DFT results

Crystal	Space group	System	Theory	Remark	Result	lab value
WVCSi	Pmm2	-	GGA-PBEsol	-	room-temperature resistivity 84.5 μΩ cm	-
Ga2Al2BP5	R3m	-	r²SCAN	-	CBM effective mass 0.22 m₀	-
Cu2CdSnSeS3	Cm	-	HSE	-	ΔHf -0.53 eV per atom	-
CdAlSbSe	R3m	-	optB88-vdW	-	K0 47 GPa	-
LuMnNiGe2	I-4m2	-	SevenNet-0 (machine-learned potential)	-	maximum zone-centre vibrational frequency of the computational cell 264.4 cm-1; mixing energy relative to LuMn2Ge2 and LuNi2Ge2 in the I4/mmm structure 4.289 meV per atom	-
β-molybdenum monoboride	Cmcm	(001)-plane biaxial strain: +1.6%, cell clamped out of plane	HSE	without LO-TO splitting	ω_max(Γ) 684 cm-1	-
Zr3Pt	Pm-3n	-	EAM (force field)	-	longitudinal acoustic velocity (polycrystalline average) 3.895 km/s; vt (polycrystal) 1.397 km/s; θD from elastic constants 169.8 K	-
ZrO2 (zirconium(IV) oxide)	P42/nmc	uniaxial [001] strain of +1%	r²SCAN	-	atomic volume 11.4 Å^3/atom	unstrained ZrO2 (P42/nmc): volume = 11.16 Å³/atom (diffraction)
SnCSi	Imm2	+2.4% biaxial strain parallel to (001)	r²SCAN	-	atomic volume 17.6 Å^3/atom	-
Re5Ga	Cmmm	+3% biaxial strain parallel to (100)	GGA-PBEsol	-	lowest optical phonon frequency at Γ (imaginary shown as negative) 53.64 cm-1	-
BeCN2	I-4m2	+3% biaxial strain parallel to (001)	GGA-PBEsol	-	elastic strain energy 8.394 meV per atom; mean in-plane stress σ∥ (positive = tensile) 4.966 GPa	-
W3Cu2	I4/mmm	-	GGA-PBEsol	-	atomic volume 14.1 Å^3/atom	-